First-principles data

crystal, space group, system, theory, result, experiment
triclinic NaWF6, #2, -, r²SCAN+U+rVV10 shifted to the HSE06 gap, calculated energy difference ΔE (absorption onset minus band gap) 1.54 eV; lowest photon energy with direct absorption coefficient α_dir ≥ 10 μm⁻¹ 6.11 eV; direct optical absorption coefficient α at λ = 589 nm 0.00 per μm; ideal solar conversion efficiency of a 0.5 micron thick PV cell without phonon-assisted absorption 1.7 %, -
C10H16ClNO, P21, -, r²SCAN+rVV10, stiffness matrix element C46 0.6 GPa, -
tetragonal TaVMo, #129, -, DFT-r2SCAN, shortest V–Mo bond length 2.65 Å; shortest Ta–Mo bond length 2.75 Å, -
orthorhombic CuGeO3, Pmma, -, r²SCAN+rVV10, hull distance 61 meV per atom; cohesive energy 4.75 eV atom⁻¹; D_calc 5.23 g/cc, density = 5.1 g/cm³ (300 K)
ZrCuAu2, Pmmn, -, DFT-r2SCAN, ε2^inter(0.5 eV) 51; ε2^inter(0.75 eV) 29; ε2^inter(1 eV) 25; ε2^inter(1.25 eV) 25; ε2^inter(1.5 eV) 20; ε2^inter(2 eV) 19, -
orthorhombic mercury diiodide, #36, -, r²SCAN+rVV10 shifted to the HSE06 gap, lowest photon energy with direct absorption coefficient α_dir ≥ 1 μm⁻¹ 3.03 eV; calculated energy difference ΔE (absorption onset minus band gap) 0.32 eV; lowest photon energy with direct absorption coefficient α_dir ≥ 10 μm⁻¹ 3.38 eV; direct optical absorption coefficient α at λ = 589 nm 0.00 per μm; ideal solar conversion efficiency of a 0.5 micron thick PV cell without phonon-assisted absorption 3.9 %, -
monoclinic C8H4ClNO2Te, #14, -, r²SCAN+rVV10, per-atom electron population of the occupied N(2p) states 3.0; centroid of the occupied N 2p PDOS (E_VBM = 0) -4.82 eV; per-atom electron population of the occupied Te(5s) states 1.8; centroid of the occupied Te 5s PDOS (E_VBM = 0) -10.38 eV; per-atom electron population of the occupied Te(5p) states 3.1; centroid of the occupied Te 5p PDOS (E_VBM = 0) -2.78 eV, -
rhombohedral Li4SmY3S8, #166, -, DFT-r2SCAN, electron effective mass for density of states calculations 1.1 m_0; effective density of states in the conduction band at 300 K 2.7e+19 cm^-3; energy difference between the first and second conduction bands 0.00 eV; effective mass (holes) 0.98 m_0; density-of-states mass md* for holes 2.7 m_0; Nv at 300 K 1.1e+20 cm^-3, -
monoclinic Sc2Zr4Ga3C3, #15, -, DFT-r2SCAN, Ga 4p-band center vs. EF (occupied states) -2.04 eV; per-atom electron population of the occupied C(2p) states 3.3; C 2p-band center vs. EF (occupied states) -2.83 eV, -
monoclinic HfZr2Fe, #12, -, DFT-r2SCAN, average Bader volume per Hf atom 21.2 Å^3; average Bader volume per Zr atom 18.6 Å^3; average Bader volume per Fe atom 21.2 Å^3, -
rhombohedral CsGdSe2, #166, -, r²SCAN+rVV10, m* of holes parallel to the (001) plane 0.60 m_0; hole effective mass along c 4.1 m_0, -
cubic Co2HfGe, #225, -, DFT-r2SCAN, unscreened plasma frequency 3.23 eV; Fermi velocity vF (rms) 5.72 ×10⁵ m/s; resistivity–mean free path product (ρλ) 27.4 ×10⁻¹⁶ Ω m²; spin polarization P of the electric current 100 %, -
orthorhombic calcium indium oxide, #63, -, GW (G0W0 from r²SCAN), "calculated smallest direct band-gap energy Eg,dir 3.75 eV; quasiparticle weight at the valence band maximum 0.77; Z(CBM) 0.83; calculated E_gap with SO coupling 3.61 eV; calculated smallest same-k valence-to-conduction gap with SOC 3.75 eV", "CaIn2O4 (Pnma): band gap = 3.2 eV (powder, approximate, RuO2-loaded photocatalyst); CaIn2O4 (orthorhombic, Pnma): band gap = 3.88 eV (powder, diffuse reflectance)"
tetragonal HfTi2Ir3, #123, -, DFT-r2SCAN, average partial charge on hafnium by Bader partitioning 1.62 e; average partial charge on titanium by Bader partitioning 1.57 e; average partial charge on iridium by Bader partitioning -1.58 e, -
monoclinic Sr2Mg2Zn, #15, -, DFT-r2SCAN, Vzz at the Sr nucleus -1.08 ×10²¹ V/m²; (Vxx − Vyy)/Vzz at the Sr site 0.80; absolute value of the nuclear quadrupole coupling constant of strontium 8.00 MHz; maximum strontium nuclear quadrupole resonance (NQR) frequency 1.26 MHz; Vzz at the Mg nucleus -0.65 ×10²¹ V/m²; (Vxx − Vyy)/Vzz at the Mg site 0.90, -
monoclinic HgZr2I4, #12, -, r²SCAN+rVV10, "calculated smallest direct band-gap energy Eg,dir 0.47 eV; calculated E_gap with SO coupling 0.35 eV", -
orthorhombic La3As2Se, #71, -, r²SCAN+rVV10, unscreened Drude plasma frequency ħω_p 3.69 eV; smallest eigenvalue of the unscreened plasma frequency tensor 3.61 eV; lowest plasmon excitation energy 1.21 eV; energy width of the transparent range above the plasmon 0.51 eV; solar absorptance of an opaque sample 64 %; visible light transmittance of a 10 nm film 52 %, -
orthorhombic MoNiB, #62, -, DFT-r2SCAN, average volume per atom 10.2 A^3/atom, -
orthorhombic La4Fe, #43, -, DFT-r2SCAN, D_calc 5.88 g/cc, -
rhombohedral SnAs3, #166, 119Sn Mössbauer parameters, DFT-r2SCAN, Sn Mössbauer isomer shift with respect to CaSnO3 or SnO2 2.64 mm/s; quadrupole splitting (QS) at the Sn site -0.10 mm/s; Vzz at the Sn nucleus 1.20 ×10²¹ V/m²; (Vxx − Vyy)/Vzz at the Sn site 0.00, -
orthorhombic NaPtPaS3, #63, -, DFT-r2SCAN, electron effective mass along a 4.1 m_0, -
monoclinic Zr4CTe5, #12, -, r²SCAN+rVV10, Zr 4d projected DOS at the Fermi level (states/eV per Zr atom) 0.76; C 2p projected DOS at the Fermi level (states/eV per C atom) 0.056; Te 5s projected DOS at the Fermi level (states/eV per Te atom) 0.006; Te 5p projected DOS at the Fermi level (states/eV per Te atom) 0.40, -
tetragonal TiV2Ni9, #123, -, DFT-r2SCAN, magnetic moment per atom 0.00 Bohr magnetons per atom, -
monoclinic NaPbTi2O6, #15, -, DFT-r2SCAN, CIELAB lightness L* 47; a* (CIELAB colour) -4; CIE 1976 b* coordinate -4; CIELAB chroma C* 6, -